Calculated properties

Cu3Ru (space group #65)
functional: DFT-LDA
remark: doubtful
average Fermi velocity: 5.409 10⁵ m/s

B2 AlPt (space group Pm-3m)
functional: DFT-LDA
remark: doubtful
average Fermi velocity: 9.309 10⁵ m/s

MnRuW2 (space group #225)
functional: rMS-RPBEl
remark: doubtful
average Fermi velocity: 2.920 10⁵ m/s

AlMoTaTi (space group #216)
functional: SCAN
remark: doubtful
average Fermi velocity: 2.102 10⁵ m/s

InCu3 (space group P-6m2)
functional: vdW-DF-C09
average Fermi velocity: 9.074 10⁵ m/s

AgMg2Pt (space group #123)
functional: HISS+SOC
average Fermi velocity: 10.04 10⁵ m/s

L10 FeNi (space group #123), [100] axis strained uniaxially by +1.5%
functional: optPBE-vdW
remark: doubtful
average Fermi velocity: 4.365 10⁵ m/s

AgAl (space group #141)
functional: r2SCAN meta-GGA
remark: doubtful
average Fermi velocity: 9.306 10⁵ m/s

NiAs-type SeTi, +2% equibiaxial strain in (11-20)
functional: vdW-DF3-opt1
remark: doubtful
average Fermi velocity: 2.392 10⁵ m/s

AgCd2Pt (space group #123)
functional: HSE06 hybrid DFT
remark: doubtful
average Fermi velocity: 11.27 10⁵ m/s

IrPt3 (space group #221)
functional: BLYP
remark: doubtful
average Fermi velocity: 3.511 10⁵ m/s

Ca2PdPt (space group #225)
functional: DFT-LDA
remark: doubtful
average Fermi velocity: 5.243 10⁵ m/s

B11 TiAg (space group P4/nmm)
functional: HSE06 hybrid DFT
remark: doubtful
average Fermi velocity: 4.334 10⁵ m/s

AlIn2La (space group #123)
functional: vdW-DF2
remark: doubtful
average Fermi velocity: 5.926 10⁵ m/s

AlCu (space group #47), fixed PtAl cell
functional: HSE03
remark: doubtful
average Fermi velocity: 9.244 10⁵ m/s

CuLaNiSc (space group #38), fixed LaYNiCu cell
functional: SCAN
remark: doubtful
average Fermi velocity: 3.155 10⁵ m/s

AlBaCa2 (space group #123), fixed BaCa2Mg cell
functional: HISS+SOC
average Fermi velocity: 3.695 10⁵ m/s

AsRb (space group #63), fixed CsAs cell
functional: DFT (PBEsol)
remark: doubtful
average Fermi velocity: 4.539 10⁵ m/s

1T-PdSe2
functional: HSE12s
remark: doubtful
average Fermi velocity: 5.036 10⁵ m/s

AuBaCaGa (space group #160), fixed BaCaIrGa cell
functional: TM
remark: doubtful
average Fermi velocity: 3.050 10⁵ m/s

PdRh2V (space group #123)
functional: PBEsol+SOC
average Fermi velocity: 2.850 10⁵ m/s

SeTeY2 (space group #160), [11-20] axis strained uniaxially by +0.75%
functional: r2SCAN+SOC
remark: doubtful
average Fermi velocity: 2.866 10⁵ m/s

B19 AuTi, +0.5% equibiaxial strain in (001)
functional: r2SCAN meta-GGA
average Fermi velocity: 3.652 10⁵ m/s
spin polarization around the Fermi energy: 9.81 %
largest atomic spin magnetic moment: 1.002 μB
strain energy per atom: 0.634 meV per atom
mean in-plane stress (negative in compression): 1.064 GPa
observed: unstrained AuTi (orthorhombic Pmma): ordered moment 0.15 μB (for Ti, neutron diffraction)

Ga2PtRu (space group #123)
functional: r2SCAN meta-GGA
remark: doubtful
average Fermi velocity: 5.876 10⁵ m/s

BCa2Ir (space group #160)
functional: r2SCAN meta-GGA
remark: doubtful
average Fermi velocity: 3.869 10⁵ m/s

AuInNiPd (space group #47), -2% equibiaxial strain in (001)
functional: r2SCAN meta-GGA
remark: doubtful
average Fermi velocity: 4.423 10⁵ m/s

PdSnBi2 (space group Cmmm)
functional: DFT (PBEsol)
remark: doubtful
average Fermi velocity: 8.263 10⁵ m/s

CeAu2Al (space group Fm-3m)
functional: TASK
remark: doubtful
average Fermi velocity: 3.477 10⁵ m/s

ZrInSi2 (space group P4/mmm)
functional: optB88-vdW
remark: doubtful
average Fermi velocity: 5.986 10⁵ m/s

VWNbRu (space group F-43m), on the lattice of VWMoRu
functional: HSE06 hybrid DFT
remark: doubtful
average Fermi velocity: 3.377 10⁵ m/s

ScZrRuRh (space group F-43m)
functional: revTPSS
remark: doubtful
average Fermi velocity: 3.967 10⁵ m/s

alpha-IrV
functional: DFT (PBEsol)
average Fermi velocity: 2.810 10⁵ m/s